Compound  Symmetry  System  Theory  Remark  Highest optical phonon frequency at Γ [cm^-1]  experiment
ordered CsNaSe<sub>0.5</sub>Te<sub>0.5</sub>  P4mm  -  PBEsol  without LO-TO splitting  181  -
ilmenite-type LiNbO3  R-3  +0.5% biaxial strain in the (0001) plane  r2SCAN  without LO-TO splitting  785  unstrained LiNbO3 (R-3): highest zone-centre phonon = 738 cm⁻¹ (powder, Raman scattering)
HfNiZn<sub>2</sub>  F-43m  -  r2SCAN  without LO-TO splitting  209  -
ordered Hg<sub>0.6</sub>Zn<sub>0.4</sub>S<sub>0.8</sub>Te<sub>0.2</sub>  R3m  with the lattice vectors of Cd<sub>3</sub>Zn<sub>2</sub>S<sub>4</sub>Te  PBEsol  without LO-TO splitting  330  -